BaAl2Te4 [I422] by r²SCAN => cell volume per atom 36.1 Å^3/atom [expt.: BaAl2Te4 (P4/nbm): volume = 34.77 Å³/atom (diffraction)]
BaSr2Hf2O7 [I4/mmm] by PBE0 => cell volume per atom 15.0 Å^3/atom
Lu2Sc3O7 [C2/m] by GGA-PBE => cell volume per atom 11.8 Å^3/atom
Cs8Fe2O3Se4 [P-3m1] by r2SCAN+rVV10 => cell volume per atom 33.3 Å^3/atom
Lu2YAl3 [P-3m1] by r²SCAN => cell volume per atom 22.0 Å^3/atom
AcPt2Tl [P63/mmc] by r²SCAN => cell volume per atom 23.8 Å^3/atom
Fe2Si2O5(OH)4 [P1] by r2SCAN+U+rVV10 => cell volume per atom 10.1 Å^3/atom
CrWO3 [R-3] by r2SCAN+U => cell volume per atom 10.2 Å^3/atom
Rb3LiBe4As4 [P-3m1] by r2SCAN+rVV10 => cell volume per atom 21.7 Å^3/atom
Co2CuGe2 [Pmma] by r²SCAN => cell volume per atom 12.6 Å^3/atom
LaLuO2F2 [P2/c] by GGA-PBEsol => cell volume per atom 14.8 Å^3/atom
CuCoF6 [C2/m] by r2SCAN+U => cell volume per atom 12.1 Å^3/atom
CuScSnSe3 [Ama2] by r²SCAN => cell volume per atom 22.6 Å^3/atom
FeGaGe [P4/nmm] by r2SCAN+rVV10 => cell volume per atom 14.8 Å^3/atom
Na3BiO4 [C2/c] by GGA-PBE => cell volume per atom 13.6 Å^3/atom [expt.: Na3BiO4 (P2/c): volume = 13.08 Å³/atom (diffraction)]
Na3BeAlSi2O8 [P2_12_12] by r²SCAN => cell volume per atom 11.9 Å^3/atom
Fe3Br2Cl6 [P1] by r²SCAN => cell volume per atom 25.4 Å^3/atom
AlCrO4H2 [P-3m1] by r²SCAN => cell volume per atom 8.0 Å^3/atom
SrCaNCl [Imma] by r2SCAN+rVV10 => cell volume per atom 20.6 Å^3/atom
rubidium selenide [P4_2/mnm] by GGA-PBE => cell volume per atom 53.7 Å^3/atom [expt.: Rb2Se (Fm-3m): volume = 42.97 Å³/atom (diffraction)]
SnReCl8 [Immm] by r2SCAN+rVV10 => cell volume per atom 25.0 Å^3/atom
NdNiGa [Pnma], no spin by GGA-PBE => cell volume per atom 19.4 Å^3/atom
RhSbAs [P2_1/c] by r²SCAN => cell volume per atom 19.7 Å^3/atom
CsAuO2 [I4_1/amd] by r²SCAN => cell volume per atom 26.8 Å^3/atom
MgFeRhS4 [Imma] by r²SCAN => cell volume per atom 18.2 Å^3/atom
RbTlCl2 [Fm-3m] by HSEsol => cell volume per atom 28.2 Å^3/atom
CoAlCr2O6 [R3] by r2SCAN+U => cell volume per atom 9.2 Å^3/atom
LaAuSn [P6_3mc], no spin by r²SCAN => cell volume per atom 26.4 Å^3/atom
cubic Na3PSe4 [I-43m] by GGA-PBE => cell volume per atom 25.2 Å^3/atom
Ti2CrB6 [P6/mmm] by r²SCAN => cell volume per atom 8.3 Å^3/atom
Ti2VO5 [C2/c] by r2SCAN+U => cell volume per atom 10.7 Å^3/atom
K3P7S19 [P1] by r2SCAN+rVV10 => cell volume per atom 24.1 Å^3/atom